DFT results

Crystal	Symmetry	lab value	Functional	Remark	Result
Zn2Cd2SSeTe2	Pm	-	Stillinger-Weber (force field)	-	shear modulus (Hill average) 27.87 GPa; Young's modulus (Hill average) 72.55 GPa; highest zone-centre vibration of the computed cell 398.3 cm⁻¹; energy of mixing from Cd4SSeTe2 and Zn4SSeTe2 in the R3m structure 12.39 meV/atom; Poisson's ratio (Hill average) 0.302; longitudinal speed of sound in a polycrystal 4.224 km/s
cuprite-type Ag$_2$O	-	-	PBE	doubtful	shear modulus (Hill average) 1.02 GPa; Young's modulus (Hill average) 3.06 GPa; elastic constant C11 72.48 GPa; elastic constant C12 69.18 GPa; elastic constant C44 0.74 GPa; Poisson's ratio (Hill average) 0.493
orthorhombic Ge$_2$Mg$_6$Si	Immm	-	PBE	-	shear modulus (Hill average) 43.97 GPa; Young's modulus (Hill average) 102.9 GPa; Poisson's ratio (Hill average) 0.170; longitudinal speed of sound in a polycrystal 6.396 km/s; transverse speed of sound in a polycrystal 4.034 km/s; elastic Debye temperature 473.2 K
orthorhombic CoFeNiPd	Pmmm	-	PET-OMat-S (machine-learned potential)	-	shear modulus (Hill average) 82.89 GPa; Young's modulus (Hill average) 215.5 GPa; Poisson's ratio (Hill average) 0.300
trigonal GeMgN$_2$	P3m1	-	PBE	-	shear modulus (Hill average) 69.42 GPa; Young's modulus (Hill average) 176.6 GPa; elastic constant C11 235.5 GPa; elastic constant C12 90.42 GPa; elastic constant C13 61.10 GPa; elastic constant C33 265.5 GPa
monoclinic GePdPt$_3$Si$_3$	Pm	-	PET-MAD-S 1.6 (machine-learned potential)	-	shear modulus (Hill average) 56.63 GPa; Young's modulus (Hill average) 151.7 GPa; highest zone-centre vibration of the computed cell 378.8 cm⁻¹; energy of mixing from Pt4GeSi3 and Pd4GeSi3 in the Pm structure -17.05 meV/atom; Poisson's ratio (Hill average) 0.339; longitudinal speed of sound in a polycrystal 4.507 km/s
monoclinic Al$_2$As$_2$GaInSb$_2$	Pm	-	PET-OMat-S+D3(BJ) (machine-learned potential)	-	shear modulus (Hill average) 27.05 GPa; Young's modulus (Hill average) 69.45 GPa; highest zone-centre vibration of the computed cell 348.0 cm⁻¹; energy of mixing from InAlAsSb and GaAlAsSb in the Pm structure 30.55 meV/atom; Poisson's ratio (Hill average) 0.283; Vickers hardness (empirical estimate) 4.085 GPa
orthorhombic MoNbSe$_4$	Pmma	-	PBE+D3(BJ)	-	shear modulus (Hill average) 33.86 GPa; Young's modulus (Hill average) 84.45 GPa; Poisson's ratio (Hill average) 0.247
cubic Ca$_4$Ge$_4$Mg$_3$Pb	P$\bar{4}$3m	-	SevenNet-l3i5 (machine-learned potential)	-	shear modulus (Hill average) 19.32 GPa; Young's modulus (Hill average) 50.58 GPa; highest zone-centre vibration of the computed cell 225.9 cm⁻¹; energy of mixing from CaMgGe and CaPbGe in the F-43m structure -1.301 meV/atom
face-centered cubic Pd	-	shear modulus 44.1 GPa (polycrystal, 293 K), Young's modulus 115 GPa (fcc, 293 K, static), C11 234.1 GPa (0 K, adiabatic), C12 176 GPa (cubic, single crystal), C44 71.6 GPa (fcc), Poisson's ratio 0.393 (polycrystal, 291 K, cast)	MACE-MPA-0 (machine-learned potential)	-	shear modulus (Hill average) 46.28 GPa; Young's modulus (Hill average) 125.1 GPa; elastic constant C11 170.7 GPa; elastic constant C12 125.5 GPa; elastic constant C44 74.48 GPa; Poisson's ratio (Hill average) 0.352
monoclinic Ge$_5$PbSi$_3$Sn	Cm	-	PET-OMAD-S (machine-learned potential)	-	shear modulus (Hill average) 30.63 GPa; Young's modulus (Hill average) 78.55 GPa; highest zone-centre vibration of the computed cell 378.4 cm⁻¹; energy of mixing from Sn2Si3Ge5 and Pb2Si3Ge5 in the Imm2 structure 0.862 meV/atom; Poisson's ratio (Hill average) 0.282; longitudinal speed of sound in a polycrystal 4.370 km/s
orthorhombic C$_2$LaRe$_4$Si$_2$Y	Amm2	-	PET-OMat-S (machine-learned potential)	-	shear modulus (Hill average) 68.35 GPa; Young's modulus (Hill average) 183.9 GPa; highest zone-centre vibration of the computed cell 814.8 cm⁻¹; Poisson's ratio (Hill average) 0.345; longitudinal speed of sound in a polycrystal 5.166 km/s; transverse speed of sound in a polycrystal 2.512 km/s
rhombohedral BiFeLaO$_6$Sc	R3	-	MACE-MPA-0 (machine-learned potential)	not the ground state	shear modulus (Hill average) 52.73 GPa; Young's modulus (Hill average) 136.5 GPa; elastic constant C11 239.9 GPa; elastic constant C12 122.0 GPa; elastic constant C13 66.17 GPa; elastic constant C33 112.2 GPa
rock-salt PbTe	Fm$\bar{3}$m	shear modulus 23.1 GPa, Young's modulus 58 GPa, C11 107.95 GPa (altaite, 298 K), C12 7.7 GPa (300 K), C44 13.43 GPa (rock salt, 300 K), Poisson's ratio 0.256 (isotropic average of measured elastic constants)	GFN1-xTB (tight binding)	-	shear modulus (Hill average) 49.87 GPa; Young's modulus (Hill average) 127.9 GPa; elastic constant C11 322.1 GPa; elastic constant C12 -14.20 GPa; elastic constant C44 14.95 GPa; Poisson's ratio (Hill average) 0.282
orthorhombic Cd$_3$S$_2$Te$_2$Zn	Cmm2	-	r²SCAN	-	shear modulus (Hill average) 17.56 GPa; Young's modulus (Hill average) 47.30 GPa; highest zone-centre vibration of the computed cell 257.6 cm⁻¹; Poisson's ratio (Hill average) 0.347; longitudinal speed of sound in a polycrystal 3.764 km/s; transverse speed of sound in a polycrystal 1.823 km/s
rock-salt AlAs	Fm-3m	AlAs (F-43m): shear modulus 44 GPa, Young's modulus 116 GPa	GFN1-xTB (tight binding)	-	shear modulus (Hill average) 30.60 GPa; Young's modulus (Hill average) 82.62 GPa; elastic constant C11 198.3 GPa; elastic constant C12 38.39 GPa; elastic constant C44 13.96 GPa
WSn3S8	R-3m	-	MACE-MPA-0 (machine-learned potential)	-	shear modulus (Hill average) 22.35 GPa; Young's modulus (Hill average) 55.52 GPa; elastic constant C11 68.17 GPa; elastic constant C12 20.68 GPa; elastic constant C13 14.24 GPa; elastic constant C33 88.76 GPa
orthorhombic GeLi$_8$O$_8$Si	Amm2	-	SevenNet-0+D3(BJ) (machine-learned potential)	-	shear modulus (Hill average) 48.12 GPa; Young's modulus (Hill average) 122.3 GPa; highest zone-centre vibration of the computed cell 894.0 cm⁻¹; Poisson's ratio (Hill average) 0.271; longitudinal speed of sound in a polycrystal 7.346 km/s; transverse speed of sound in a polycrystal 4.116 km/s
trigonal Te	-	shear modulus 16.7 GPa (A8), Young's modulus 41.4 GPa, C11 34.4 GPa (single crystal), C12 8.45 GPa (single crystal), C13 25 GPa (trigonal, adiabatic), C33 71.7 GPa (single crystal)	PBE+D3(BJ)	doubtful	shear modulus (Hill average) 19.39 GPa; Young's modulus (Hill average) 49.18 GPa; elastic constant C11 49.90 GPa; elastic constant C12 13.78 GPa; elastic constant C13 36.14 GPa; elastic constant C33 82.24 GPa
HfZrCl8	P2	-	PET-OMat-S+D3(BJ) (machine-learned potential)	-	shear modulus (Hill average) 6.07 GPa; Young's modulus (Hill average) 15.46 GPa; highest zone-centre vibration of the computed cell 392.7 cm⁻¹; energy of mixing from HfCl4 and ZrCl4 in the P2/c structure -0.387 meV/atom
Ca3Ag3SbP2	P-62m	-	PBEsol	-	shear modulus (Hill average) 40.40 GPa; Young's modulus (Hill average) 101.6 GPa; elastic constant C11 124.5 GPa; elastic constant C12 45.42 GPa; elastic constant C13 41.92 GPa; elastic constant C33 120.7 GPa
triclinic S$_6$Se$_3$TeZn$_{10}$	P1	-	PET-OMat-S+D3(BJ) (machine-learned potential)	-	shear modulus (Hill average) 30.23 GPa; Young's modulus (Hill average) 79.01 GPa; highest zone-centre vibration of the computed cell 323.3 cm⁻¹; energy of mixing from Zn5S3Se2 and Zn5S3Te2 in the C2 structure 3.543 meV/atom
rhombohedral PbSSeSn	R3m	-	PET-OMAD-S (machine-learned potential)	-	shear modulus (Hill average) 24.59 GPa; Young's modulus (Hill average) 63.82 GPa; elastic constant C11 85.29 GPa; elastic constant C12 29.89 GPa; elastic constant C13 43.98 GPa; elastic constant C33 67.26 GPa
monoclinic O$_3$SnZn	C2/m	-	PBEsol	-	shear modulus (Hill average) 46.06 GPa; Young's modulus (Hill average) 123.5 GPa